First-principles data

rhombohedral Zn2ScGa3O8 in R-3m, on the lattice of Zn2AlGa3O8 / DFT (PBEsol) / lowest optical phonon frequency at Γ (imaginary shown as negative) 109.7 1/cm / average ε_∞ 4.264 / isotropically averaged refractive index n(λ → ∞) 2.065 / linear birefringence (e-ray index minus o-ray index) 0.018
hexagonal Si5C in P-6m2, -3% uniaxial strain along [1-100], other dimensions held / MEAM (force field) / lowest optical phonon frequency at Γ (imaginary shown as negative) 56.94 1/cm
B1 AlN, -1.2% biaxial strain in the (001) plane / r2SCAN meta-GGA / mass density 4.196 g/cm³ / average nearest-neighbour interatomic distance 1.995 angstrom / shortest N–X distance (X in the first shell) 1.995 angstrom / longest N bond length in the first coordination shell 2.038 angstrom / strain perpendicular to the (001) plane 0.965 %; vs expt.: unstrained AlN (phase not stated): density = 3.26 g/cm³ (298 K, hexagonal)
tetragonal AgV2Ga4 in I4/mmm / PET-OMAD-S (machine-learned potential) (remark: doubtful: the cell is unstable against strain in DFT) / elastic modulus C44 47.49 GPa / Poisson's ratio (Hill) 0.373
Ag2AlBSe4 in I-4 / r2SCAN meta-GGA / effective mass of electrons 0.16 m_0
ZrSe2 in R-3m / rVV10 / volume 26.8 Å3/atom
geikielite (MgTiO3) / HSE06 hybrid DFT / lattice parameter a 5.043 angstrom / c 13.87 angstrom / mass density 3.920 g/cm³ / average nearest-neighbour interatomic distance 1.896 angstrom / mean separation ⟨d⟩ between titanium and its 6 closest neighbors 1.973 angstrom; vs expt.: a = 5.055, c = 13.894 Å (ilmenite-type rhombohedral, powder XRD), density = 3.85 g/cm³
trigonal Cs2YLuS4 in P-3m1, on the lattice of Cs2LaLuS4 / HSE12 / computed minimum direct band gap 4.212 eV